DFT results

Task: estimate the r2SCAN result for monoclinic CdHg2In3Sb3Se3 (Cm) (at the lattice parameters of CdHg2In3Sb3S3).
Answer: computed band-gap energy 0.00 eV

Q: What does HISS give for monoclinic MnAu4 (C2/m) (remark: not the ground state)?
A: The total magnetic moment per atom is 0.00 Bohr magnetons per atom.
Experimentally, MnAu4 (I4/m) has a saturation moment per atom of 0.83 μB (macroscopic magnetization).

Task: estimate the PBEsol result for tetragonal MgHfRh4Zn2 (P4/mmm).
Answer: minimum optical phonon frequency ω_min at the Γ point (imaginary modes negative) 88.84 1/cm, phonon-induced electrical resistivity parallel to the basal plane at 300 K 9.032 μΩ-cm, phonon-limited resistivity along the c axis at 300 K 9.276 μΩ-cm, λep 0.169 and electron mean free path λ (300 K) 15.51 nm

Task: estimate the r2SCAN result for perovskite KZnF3 (Pm-3m).
Answer: volume per atom 13.3 Å^3/atom
As measured, it has a volume of 13.29 Å³/atom (diffraction).

Q: What does PBEsol give for trigonal CsTiO6Br (P312) (at the lattice parameters of CsTiO6I) (remark: doubtful)?
A: The static dielectric constant κ is 14.2.

Q: What does HSE06 give for BaMgCu (P-6m2)?
A: The volume per atom is 31.8 Å^3/atom.

Q: What does HSE06 give for tetragonal Sc2MnAuC (P4/mmm) (remark: not the ground state)?
A: The DOS within ~0.2 eV of EF is 0.309 states/eV per atom, the near-EF spin polarization is 20.50 %, the Hill-averaged shear modulus GH is 76.32 GPa, the VRH Young's modulus is 187.3 GPa, the elastic stiffness constant C11 is 243.5 GPa and the elastic stiffness constant C12 is 43.24 GPa.

Q: What does TASK give for MgPbCdCuTe4 (P2/m)?
A: The computed band-gap energy is 0.00 eV.

Task: estimate the LDA result for monoclinic Li3BiSe3S (Cm).
Answer: computed direct band gap 0.672 eV

Task: estimate the r2SCAN result for monoclinic Ba6SSe3Te2 (C2/m).
Answer: direction-averaged hole mass mh (harmonic mean) 0.522 m₀

Q: What does r2SCAN give for orthorhombic Pb2Sn2SSe3 (Pmm2) (uniaxial [010] strain of -0.75%) (remark: without LO-TO splitting)?
A: The highest Γ-point phonon frequency is 192 1/cm.

Q: What does SevenNet-l3i5 (machine-learned potential) give for AgLiHgSiS4 (I-4)?
A: The formation enthalpy is -0.59 eV per atom.